C4H4Cl6Ga2N2 (P21/c): theory against experiment

Volume: calculated: r2SCAN+rVV10 17.86 Å³/atom | measured: 18.30 Å³/atom (123 K, diffraction)